First-principles data

compound  space group  system  theory  remark  formation energy from the elements [eV/atom]  expt.
Al₂CS  No. 122  -  SevenNet-l3i5 (machine-learned potential)  -  -0.57  -
In₂Al₄As₃P₃  No. 156  -  r2SCAN  -  -0.56  -
1T-TaS2  P-3m1  -  rVV10  -  -1.14  TaS2 (P63/mmc): formation enthalpy -354 kJ/mol, or -1.223 eV/atom (powder, Kubaschewski's thermochemical tables)
cubic perovskite cesium magnesium fluoride  -  started as I4/mcm  r2SCAN  -  -3.46  -
ScSb (scandium antimonide)  No. 198  -  PET-OMat-S (machine-learned potential)  -  -0.79  ScSb (Fm-3m): formation enthalpy -1.161 eV/atom (298 K, direct synthesis calorimetry)
SrGe₂Sb₂  No. 166  -  r2SCAN  -  -0.32  -
Lu₂NO  No. 166  -  r2SCAN  -  -2.61  -
SnCo₂SeS₂  No. 12  -  PBEsol  -  -0.42  -
Mo₂Ni₇  No. 12  -  SevenNet-l3i5 (machine-learned potential)  -  -0.05  -
Mg₂VSb₃  No. 63  -  SCAN  doubtful: it includes the strain energy of another functional's geometry  0.05  -
AuCd-type MoIr  -  -  r2SCAN  -  -0.35  -
WMo₂Se₆  No. 187  -  TM  doubtful: it includes the strain energy of another functional's geometry  -0.68  -